Computed values

Task: estimate the r2SCAN+U result for GdFeO3-type YTiO₃.
Answer: r2SCAN+U BTE phonon MFP at 50% thermal conductivity accumulation at 300 K 30.4 nm and four-phonon contribution to the total scattering rate of heat-carrying phonons at 300 K (BTE, r2SCAN+U) 6.0 %

Q: What does AMSET (on r2SCAN's bands) give for Nb₃Cl₇ (Cmce)?
A: The electron mobility in the photodiode is 1.0 cm2/V·s and the photodiode hole mobility μh is 0.8 cm2/V·s.

Q: What does r²SCAN give for LaAg₈Al₄ (I4/mmm)?
A: The modulus of elasticity in shear is 30 GPa and the Young's modulus is 82 GPa.

Task: estimate the r2SCAN+D4 result for TiSeBr (P21/m).
Answer: V/N 24 Å3/atom

Q: What does r²SCAN give for Ho₄AsS₃ (Pm3̄m)?
A: The density ρ is 8.06 g/cm³, the ΔE vs. competing phases is -2 meV atom⁻¹ and the density of states at the Fermi level is 0.37 per eV per atom.

Measurements on MnAlGe (P4/nmm) find an ordered moment of 1.7 μB (Cu2Sb type, for Mn, M(I) site) and a saturation magnetisation of 0.36 T.
Q: What does r²SCAN give for Cu2Sb-type MnAlGe (P4/nmm)?
A: The max. atomic moment is 2.56 Bohr magnetons, the saturation magnetisation μ_0M_s is 0.62 T, the magnitude of the spin polarization at the Fermi level is 45 % and the energetic preference for ferromagnetism over the lowest-lying alternative ordering is 24 meV per magnetic atom.

Q: What does r²SCAN give for the LaAuCd (112̄1) surface (P6̄2m)?
A: The surface energy σ is 0.9 J m⁻².

Experiment gives CuGaS2 (I-42d) a volume of 18.72 Å³/atom (diffraction).
Q: What does r2SCAN+rVV10 give for chalcopyrite CuGaS₂?
A: The V/N is 18 Å3/atom.

Task: estimate the r²SCAN result for the Li₂Pr₂Cu₁₅ (101̄0) surface (R3̄m).
Answer: surface energy σ 1.4 J m⁻²

Task: estimate the r²SCAN result for SrGa₂As₂ (P2/m).
Answer: ΔHf -0.8 eV/atom

Q: What does r²SCAN give for Sc₅In₃ (P6₃/mcm)?
A: The total magnetic moment per atom is 0.0 μB/atom.

Q: What does r2SCAN+rVV10 give for Ba₄SI₃ (R3̄m)?
A: The modulus of elasticity in shear is 15 GPa and the Young's modulus is 39 GPa.

Q: What does r²SCAN give for Tl2GeSe3 (P-1)?
A: The ΔHf is -0.5 eV/atom.

Task: estimate the r²SCAN result for the (112) surface of Co8Pt3 (C2/m).
Answer: surface energy σ 2.1 J m⁻²

Q: What does r²SCAN give for TiCuSiAs (P4/nmm)?
A: The total magnetic moment per atom is 0.0 μB/atom.

Task: estimate the r²SCAN result for ordered Ga₀.₂₅Al₀.₇₅N (Pm).
Answer: calculated Kane energy at the minimum direct band gap 8.33 eV

Task: estimate the r²SCAN result for the Nb₄AlC₃ MAX phase (0001) surface.
Answer: surface energy σ 2.3 J m⁻²

Task: estimate the r2SCAN, of the electrons alone, at long wavelengths result for InI7 (P-1).
Answer: Δn 1.274 and RI 2.574

Q: What does PET-OMAD, anharmonic (SCPH), on a structure that the potential relaxed and DFT didn't give for Ba₂TiSi₂O₈ (P4bm) (temperature: 300)?
A: The minimum static SCPH frequency in the supercell at 300 K with a machine-learning interatomic potential is 25 1/cm, the static-limit frequency of the lowest-lying mode that doubles the unit cell, from SCPH at 300 K with a machine-learned force field is 25 1/cm, the SCPH anharmonicity parameter σ at T = 300 K with quantum nuclear motion, using a machine-learning interatomic potential is 0.22, the SCPH phonon free energy at 300 K using a machine learning interatomic potential is 41.3 meV atom⁻¹, the onset temperature of phonon stability (SCPH, ML potential) is 0.0 K and the σ^A (300 K, SCPH, MLIP, no zero-point motion) is 0.21.

Task: estimate the r²SCAN result for ZnAl₅ (P3̄m1).
Answer: hyperbolic bandwidth 0.00 eV, chroma C* 1, L* value 96, color coordinate a* -1, color coordinate b* 0.0 and smallest principal plasma frequency ħω_p 9.75 eV

Task: estimate the r2SCAN, at 300 K with vibrations result for Ni8Si (I4/mmm).
Answer: r2SCAN volume at 300 K including vibrational effects 10.58 Å3/atom

Q: What does r²SCAN give for BaNiAl₄ (Pmma)?
A: The V/N is 21 Å3/atom.

Task: estimate the HSE result for Mn₂CrO₆ (P3̄1m).
Answer: calculated band gap 1.1 eV

Task: estimate the r²SCAN result for CdAsP (I212121).
Answer: V/N 24 Å3/atom